First-principles data

formula & space group & system & functional & remark & theoretical smallest direct gap [eV] & measured \\
\hline
S2 Sn1 & I$\bar{4}$2d & - & HSE06 hybrid DFT & - & 3.015 & S2 Sn1 (CdI2 type (C6), P-3m1): smallest direct gap = 2.88 eV (direct transition, optical absorption) \\
kesterite-type Cu$_{2}$ZnSnS$_{4}$ & - & -2.25% uniaxial strain along [001] & DFT (PBEsol) & doubtful: the gap is so narrow that the bands may be crossed or inverted & 0.114 & - \\
cubic CdF$_{2}$ & - & - & GW (G0W0 from PBE) & - & 6.347 & smallest direct gap = 8.7 eV \\
Bi1 Cu1 F1 N1 & P3m1 & - & GW (G0W0 from PBE) & - & 0.835 & - \\
Al1 Cd1 Te4 Tl1 & I$\bar{4}$ & - & DFT-LDA & - & 0.559 & - \\
Al1 Ga1 In1 P3 & P3m1 & on the lattice of InGaAlAs3 & HSEsol & - & 1.381 & - \\
S1 Se1 Zn2 & P3m1 & -2.4% biaxial strain in the (0001) plane & HSE06@PBE & - & 2.604 & - \\
N2 O1 Ti2 & Cmc2$_{1}$ & +3.6% shear strain between [100] and [001] & HSEsol & - & 3.197 & - \\
ZrP2S6 & Fdd2 & on the lattice of TiP2S6 & DFT (PBEsol) & - & 2.009 & - \\
In2 S1 Se2 & P$\bar{3}$m1 & +1% biaxial strain in the (0001) plane & HSE06 hybrid DFT & - & 1.241 & - \\
Hf1 O8 Zr3 & P$\bar{4}$m2 & - & HSE06@PBE & - & 6.144 & - \\
Cu3 Na1 O2 & R$\bar{3}$m & at 5 GPa & GW (G0W0 from PBE) & - & 2.561 & - \\
Hf1 O4 Zr1 & P$\bar{4}$m2 & -3% biaxial strain in the (100) plane & GW (G0W0 from PBE) & - & 5.771 & - \\
GeSiO4 & Pc & +1.5% uniaxial strain along [010] & GLLB-SC & - & 7.424 & - \\
Au1 Cl4 Sc1 & C2/m & at 6 GPa & GW (G0W0 from PBE) & - & 2.711 & - \\
Cl1 N1 Sn1 & P3m1 & -3% uniaxial strain along [1-100], other dimensions held & GLLB-SC & - & 2.589 & - \\
S2 Se4 Sn2 Ti1 & P3m1 & - & HSE06 hybrid DFT & - & 0.934 & - \\
Li1 Nb1 O3 & P4mm & +2.25% shear strain between [001] and [110] & GW (G0W0 from PBE) & - & 4.215 & unstrained Li1 Nb1 O3 (R3c): smallest direct gap = 3.9 eV (single crystal, 298 K, direct transition) \\
h-BN & P6$_{3}$/mmc & -2% uniaxial strain along [11-20] & GW (G0W0 from PBE) & - & 5.193 & BN (hexagonal (h-BN), P63/mmc): smallest direct gap = 6.45 eV (film, doped, 300 K, photocurrent excitation spectroscopy) \\
C1 O4 Si1 & F222 & - & r2SCAN meta-GGA & - & 6.955 & - \\
Be2 S1 Te3 Zn2 & Cm & - & DFT (PBEsol) & - & 1.250 & - \\
Al8P2As3Sb3 & P3m1 & -2.4% uniaxial strain along [0001] & HSE06@PBE & - & 0.732 & - \\
As1 Ga2 P1 & P3m1 & - & GW (G0W0 from PBEsol) & - & 1.752 & GaP0.5As0.5 (alloy, F-43m): smallest direct gap = 2.04 eV (polycrystal, 1e+17 carriers per cm³, 300 K, electroreflectance) \\
Si5 Sn1 & Imm2 & at 2 GPa & HSE06@PBE & - & 1.059 & - \\